Calculated properties

Task: estimate the DFT (r2SCAN) result for In2Al4As4BiP (P3m1) (at 4.5 GPa) (remark: doubtful: the k-mesh, or the interpolation on it, may be too coarse).
Answer: lattice parameter c 20.26 Å

Q: What does DFT (PBEsol) give for ZnCdLi2F6 (R3) (+1.6% uniaxial strain along [11-20])?
A: The lattice parameter c is 14.01 Å, the density is 4.543 g cm⁻³, the average nearest-neighbour interatomic distance is 1.976 Å, the shortest Zn–neighbor distance in the first coordination shell is 2.006 Å, the maximum first-shell bond length around zinc is 2.100 Å and the mean lateral strain ε_lat is -0.502 %.

Task: estimate the DFT (PBEsol) result for ZrHfSi2O8 (I-4m2) (-0.8% uniaxial strain along [100]).
Answer: lattice parameter c 5.988 Å, density 5.841 g cm⁻³, average nearest-neighbour interatomic distance 1.709 Å, shortest O–neighbor distance in the first coordination shell 1.630 Å, maximum first-shell bond length around oxygen 1.632 Å and mean lateral strain ε_lat 0.148 %

Task: estimate the DFT (PBE) result for Mn2Mg2N (P4/mmm) (+0.5% uniaxial strain along [100]) (remark: not the ground state).
Answer: lattice parameter c 3.654 Å, density 4.132 g cm⁻³, average nearest-neighbour interatomic distance 2.170 Å, shortest Mn–neighbor distance in the first coordination shell 1.827 Å and maximum first-shell bond length around manganese 3.080 Å

Task: estimate the DFT (PBEsol) result for CdMgSSe (R3m) (+2.25% uniaxial strain along [11-20]).
Answer: lattice parameter c 20.17 Å, density 4.033 g cm⁻³, average nearest-neighbour interatomic distance 2.495 Å, shortest S–neighbor distance in the first coordination shell 2.441 Å, maximum first-shell bond length around sulfur 2.551 Å and mean lateral strain ε_lat -0.834 %

Task: estimate the DFT (PBE) result for 8H-ZnS (P63mc) (-1.5% biaxial strain in the (10-10) plane).
Answer: lattice parameter c 24.76 Å, density 4.093 g cm⁻³, average nearest-neighbour interatomic distance 2.337 Å, shortest S–neighbor distance in the first coordination shell 2.335 Å, maximum first-shell bond length around sulfur 2.351 Å and strain perpendicular to the (10-10) plane 1.220 %
When unstrained ZnS (8H, P63mc) is measured, a = 3.82, c = 24.96 Å. When unstrained ZnS (α (hexagonal), P63mc) is measured, the density is 4.09 g/cm³ (theoretical density).

Task: estimate the DFT (PBEsol) result for MoSiC2 (P63mc) (+2% biaxial strain in the (10-10) plane).
Answer: lattice parameter c 11.34 Å, density 5.208 g cm⁻³, average nearest-neighbour interatomic distance 1.938 Å, shortest Si–neighbor distance in the first coordination shell 1.872 Å, maximum first-shell bond length around silicon 1.983 Å and strain perpendicular to the (10-10) plane -1.329 %

Task: estimate the PBE+D3(BJ) result for MoSSe (P-6m2) (-1% uniaxial strain along [11-20]).
Answer: lattice parameter c 12.40 Å, density 6.263 g cm⁻³, average nearest-neighbour interatomic distance 2.458 Å, shortest S–neighbor distance in the first coordination shell 2.408 Å, maximum first-shell bond length around sulfur 2.416 Å and mean lateral strain ε_lat 0.180 %

Q: What does DFT (PBEsol) give for beta-Si3N4 (P63/m) (+2.4% uniaxial strain along [1-100])?
A: The lattice parameter c is 2.903 Å, the density is 3.143 g cm⁻³, the average nearest-neighbour interatomic distance is 1.742 Å, the shortest Si–neighbor distance in the first coordination shell is 1.740 Å, the maximum first-shell bond length around silicon is 1.758 Å and the mean lateral strain ε_lat is -0.646 %.
Experiment gives unstrained Si3N4 (β (hP14), P63/m) a = 7.608, c = 2.911 Å. Experiment gives unstrained Si3N4 (β, P63/m) a density of 3.2 g/cm³ (whisker).

Task: estimate the DFT (PBE) result for Zn3Mg2O5 (R-3m) (+1% uniaxial strain along [11-20]).
Answer: lattice parameter c 37.18 Å, density 5.390 g cm⁻³, average nearest-neighbour interatomic distance 2.134 Å, shortest Mg–neighbor distance in the first coordination shell 2.115 Å, maximum first-shell bond length around magnesium 2.151 Å and mean lateral strain ε_lat -0.267 %

Task: estimate the PBE+D3(BJ) result for Sn3NbSe8 (P-6m2) (+2.4% uniaxial strain along [11-20]).
Answer: lattice parameter c 23.37 Å, density 6.307 g cm⁻³, average nearest-neighbour interatomic distance 2.675 Å, shortest Se–neighbor distance in the first coordination shell 2.614 Å, maximum first-shell bond length around selenium 2.884 Å and mean lateral strain ε_lat -0.461 %

Q: What does DFT (PBE) give for SnSi5C4Ge2 (P3m1) (+0.5% biaxial strain in the (10-10) plane)?
A: The lattice parameter c is 17.45 Å, the density is 4.241 g cm⁻³, the average nearest-neighbour interatomic distance is 1.997 Å, the shortest C–neighbor distance in the first coordination shell is 1.874 Å, the maximum first-shell bond length around carbon is 2.060 Å and the strain perpendicular to the (10-10) plane is -0.267 %.

Task: estimate the DFT (PBEsol) result for Hf3Zr2O4N (R3m) (remark: doubtful).
Answer: lattice parameter c 40.27 Å

Task: estimate the DFT (r2SCAN) result for VTiHf2N4 (P4mm) (-3.6% uniaxial strain along [100]).
Answer: lattice parameter c 8.826 Å, density 10.27 g cm⁻³, average nearest-neighbour interatomic distance 2.076 Å, shortest Ti–neighbor distance in the first coordination shell 1.985 Å, maximum first-shell bond length around titanium 2.375 Å and mean lateral strain ε_lat 0.984 %

Q: What does DFT (PBE) give for SnZrCa2O6 (Amm2) (remark: doubtful)?
A: The lattice parameter c is 9.800 Å.

Q: What does DFT (PBEsol) give for Al2GaSb3 (P3m1) (+0.8% biaxial strain in the (10-10) plane)?
A: The lattice parameter c is 10.73 Å, the density is 4.604 g cm⁻³, the average nearest-neighbour interatomic distance is 2.665 Å, the shortest Sb–neighbor distance in the first coordination shell is 2.662 Å, the maximum first-shell bond length around antimony is 2.686 Å and the strain perpendicular to the (10-10) plane is -0.529 %.

Q: What does DFT (r2SCAN) give for tetragonal perovskite TiBaO3 (+1% uniaxial strain along [100])?
A: The lattice parameter c is 4.065 Å, the density is 5.965 g cm⁻³, the average nearest-neighbour interatomic distance is 2.099 Å, the shortest Ti–neighbor distance in the first coordination shell is 1.847 Å, the maximum first-shell bond length around titanium is 2.015 Å and the mean lateral strain ε_lat is -0.363 %.
Experiment gives unstrained TiBaO3 (P4mm) a = 3.992, c = 4.027 Å (powder, 295 K, XRD peak positions). Experiment gives unstrained TiBaO3 (perovskite, P4mm) a density of 6.02 g/cm³.

Task: estimate the DFT (PBEsol) result for In5Te3S2 (I4/mmm) (-1.5% uniaxial strain along [100]).
Answer: lattice parameter c 29.76 Å, density 6.407 g cm⁻³, average nearest-neighbour interatomic distance 2.847 Å, shortest In–neighbor distance in the first coordination shell 2.651 Å and mean lateral strain ε_lat 0.565 %

Task: estimate the PBE+D3(BJ) result for AsF5 (I4/m) (+0.8% biaxial strain in the (001) plane).
Answer: lattice parameter c 3.854 Å, density 3.375 g cm⁻³, average nearest-neighbour interatomic distance 1.762 Å, shortest As–neighbor distance in the first coordination shell 1.729 Å, maximum first-shell bond length around arsenic 1.927 Å and strain perpendicular to the (001) plane -0.049 %

Task: estimate the DFT (PBEsol) result for InScLaN3 (Imm2) (remark: doubtful).
Answer: lattice parameter c 10.92 Å

Q: What does DFT (r2SCAN) give for Al3Cu3Ni2 (C2/m) (remark: doubtful)?
A: The lattice parameter c is 6.210 Å and the maximum first-shell bond length around nickel is 2.849 Å.

Q: What does DFT (PBEsol) give for PtCoFe6 (P4/mmm) (+1.6% biaxial strain in the (100) plane)?
A: The lattice parameter c is 5.850 Å, the density is 10.19 g cm⁻³, the average nearest-neighbour interatomic distance is 2.452 Å, the shortest Pt–neighbor distance in the first coordination shell is 2.527 Å, the maximum first-shell bond length around platinum is 2.564 Å and the strain perpendicular to the (100) plane is -1.296 %.

Task: estimate the DFT (PBEsol) result for Zn3Cd2S3Te2 (R3m) (+1% biaxial strain in the (11-20) plane).
Answer: lattice parameter c 51.60 Å, density 5.127 g cm⁻³, average nearest-neighbour interatomic distance 2.443 Å, shortest Cd–neighbor distance in the first coordination shell 2.507 Å, maximum first-shell bond length around cadmium 2.809 Å and strain perpendicular to the (11-20) plane -0.984 %

Task: estimate the DFT (PBEsol) result for InCuAg (Imma) (remark: doubtful).
Answer: lattice parameter c 7.352 Å

Q: What does DFT (PBEsol) give for Zr3Mo3GaSn (R3) (+0.75% uniaxial strain along [1-100])?
A: The lattice parameter c is 8.970 Å, the density is 8.660 g cm⁻³, the average nearest-neighbour interatomic distance is 2.648 Å, the shortest Sn–neighbor distance in the first coordination shell is 2.885 Å, the maximum first-shell bond length around tin is 3.008 Å and the mean lateral strain ε_lat is -0.281 %.

Q: What does DFT (PBEsol) give for CoCu (P-6m2) (+2% uniaxial strain along [11-20])?
A: The lattice parameter c is 4.169 Å, the density is 9.209 g cm⁻³, the average nearest-neighbour interatomic distance is 2.455 Å, the shortest Co–neighbor distance in the first coordination shell is 2.455 Å, the maximum first-shell bond length around cobalt is 2.536 Å and the mean lateral strain ε_lat is -0.665 %.

Q: What does DFT (PBE) give for ScAlO3 (R32) (-1.5% biaxial strain in the (10-10) plane)?
A: The lattice parameter c is 13.47 Å, the density is 3.954 g cm⁻³, the average nearest-neighbour interatomic distance is 1.947 Å, the shortest Sc–neighbor distance in the first coordination shell is 2.006 Å, the maximum first-shell bond length around scandium is 2.232 Å and the strain perpendicular to the (10-10) plane is 1.169 %.
As measured, unstrained ScAlO3 (perovskite, Pnma) has a density of 4.28 g/cm³.

Task: estimate the DFT (PBEsol) result for ZrSiC2 (P63mc) (remark: doubtful).
Answer: lattice parameter c 11.23 Å

Q: What does PBE+D3(BJ) give for Zr2S3Se (P3m1) (remark: doubtful)?
A: The lattice parameter c is 12.04 Å.

Q: What does DFT (PBE) give for ZrSiS (P4/nmm) (+1.6% uniaxial strain along [100])?
A: The lattice parameter c is 8.129 Å, the density is 4.845 g cm⁻³, the average nearest-neighbour interatomic distance is 2.627 Å, the shortest Si–neighbor distance in the first coordination shell is 2.527 Å, the maximum first-shell bond length around silicon is 2.831 Å and the mean lateral strain ε_lat is -0.400 %.
In the lab, unstrained ZrSiS (tetragonal layered, P4/nmm) shows a = 3.544, c = 8.055 Å (powder XRD). In the lab, unstrained ZrSiS (tetragonal, P4/nmm) shows a density of 4.96 g/cm³ (calculated from X-ray cell).

Task: estimate the DFT (PBEsol) result for Pt3Ni5Si4 (P3m1) (+2.25% biaxial strain in the (10-10) plane).
Answer: lattice parameter c 11.42 Å, density 10.91 g cm⁻³, average nearest-neighbour interatomic distance 2.316 Å, shortest Si–neighbor distance in the first coordination shell 2.237 Å, maximum first-shell bond length around silicon 3.087 Å and strain perpendicular to the (10-10) plane -2.171 %

Task: estimate the DFT (PBEsol) result for KLaRu2O6 (P4/mmm) (-1% biaxial strain in the (100) plane).
Answer: lattice parameter c 7.563 Å, density 6.710 g cm⁻³, average nearest-neighbour interatomic distance 2.080 Å, shortest K–neighbor distance in the first coordination shell 2.791 Å, maximum first-shell bond length around potassium 2.897 Å and strain perpendicular to the (100) plane 0.889 %